Simulation summary

In experiments on BiSBr (Pnma), the band gap is 1.88 eV (SbSI type). At the HSE06 with spin-orbit coupling level, demicheleite-(Br) (BiSBr) (at the r2SCAN+rVV10 geometry) shows a computed energy gap of 2.05 eV.

At the MS2 level, RhSi [P2_1/c, monoclinic] shows a computed energy gap of 0.00 eV.

As measured, PtAs2 (Pa-3) has a band gap of 0.5 eV. According to LAK, PtAs2 [Pa-3] has a computed energy gap of 0.28 eV.

Measurements on GaV4Se8 (F-43m) find a band gap of 0.17 eV (cubic lacunar spinel, single crystal, 300 K, infrared reflectivity). At the HSEsol level, lacunar spinel GaV4Se8 [F-43m] shows a computed energy gap of 0.71 eV.

In the lab, ZnNa2Ge2S6 (Cc) shows a band gap of 3.25 eV. At the hybrid DFT (HSE06) level, ZnNa2Ge2S6 [Cc, monoclinic] (remark: it relaxed far from the starting structure) shows a computed energy gap of 3.53 eV.

In the lab, SrSe (Fm-3m) shows a band gap of 3.81 eV (NaCl structure, 2 K, indirect, X-Gamma). According to r²SCANh, NaCl-type SrSe has a computed energy gap of 3.21 eV.

Experimentally, LaBr3 (P63/m) has a band gap of 5.9 eV. According to hybrid DFT (HSE06), hexagonal LaBr3 [P6_3/m, hexagonal] has a computed energy gap of 4.65 eV.

When NbI5 (phase not stated) is measured, the band gap is 1.0 eV. According to LAK, NbI5 [P-1] has a computed energy gap of 1.01 eV.

In the lab, Ta2MgO6 (P42/mnm) shows an optical gap of 4.28 eV (at an unstated temperature, from the absorption edge in transmission, on a single crystal). At the PBE0 level, trirutile Ta2MgO6 shows a computed energy gap of 5.22 eV.

Experiment gives ZrCuRbSe3 (Cmcm) a band gap of 0.95 eV (diffuse reflectance). At the HISS level, ZrCuRbSe3 [Cmcm, orthorhombic] (at the r2SCAN+rVV10 geometry) shows a computed energy gap of 1.32 eV.

At the PBE0 level, BiVO2(SeO3)2 [P21/c] shows a computed energy gap of 4.61 eV.

At the r²SCANh level, xenotime ErPO4 (remark: 4f levels left out) shows a computed energy gap of 7.93 eV.

Experimentally, BiPdGd (F-43m) has a band gap of 0.08 eV (polycrystal, Arrhenius slope of high-temperature resistivity). According to vdW-DF-cx, half-Heusler BiPdGd has a computed energy gap of 0.06 eV.

Experiment gives PdSe2 (Pbca) a band gap of 0.4 eV (orthorhombic, polycrystal, thermal gap, p-type). According to CAM-B3LYP, orthorhombic PdSe2 (using the r²SCAN-relaxed structure) has a computed energy gap of 3.62 eV.

At the r²SCAN0 level, Bi2Ge3O9 [P6_3/m, hexagonal] shows a computed energy gap of 5.84 eV.

In the lab, MnPSe3 (R-3) shows an optical gap of 2.27 eV (at an unstated temperature, by optical absorption). At the CAM-B3LYP level, MnPSe3 [R-3, rhombohedral] (at the r2SCAN+rVV10 geometry) shows a computed energy gap of 5.23 eV.

Experimentally, V2O3 (C2/c) has a band gap of 0.6 eV (at an unstated temperature). At the r²SCAN+rVV10 level, corundum-type V2O3 [R-3c, rhombohedral] shows a computed energy gap of 0.00 eV.

According to r²SCAN+rVV10, corrected for spin-orbit coupling, orthorhombic CsPbBr3 [Pnma] has a computed energy gap of 1.24 eV.

Experimentally, In2HgTe4 (I-42m) has a band gap of 0.9 eV (defect stannite, single crystal, 300 K, direct, E perpendicular to c, electroreflectance). According to B3LYP, defect stannite In2HgTe4 has a computed energy gap of 1.32 eV.

Measurements on Sn3ZnCs2Se8 (P212121) find a band gap of 2.12 eV (orthorhombic). At the G0W0@r²SCAN, plus r²SCAN's shift by spin-orbit coupling level, Sn3ZnCs2Se8 [P2_12_12_1, orthorhombic] (at the r2SCAN+rVV10 geometry) shows a computed energy gap of 2.40 eV.

At the HSE06+D3 level, brownmillerite-type Co2Sr2O5 [Ima2, orthorhombic] shows a computed energy gap of 2.65 eV.

At the HSE06+D3 level, Ba6Al4B14O33 [P-1, triclinic] shows a computed energy gap of 6.40 eV.

According to hybrid DFT (HSE06), SnCsI3 [Pnma, orthorhombic] (remark: it relaxed far from the starting structure) has a computed energy gap of 1.09 eV.

When Ga4SnS7 (Pc) is measured, the band gap is 3.1 eV. At the r²SCANh level, Ga4SnS7 [Pc] shows a computed energy gap of 3.30 eV.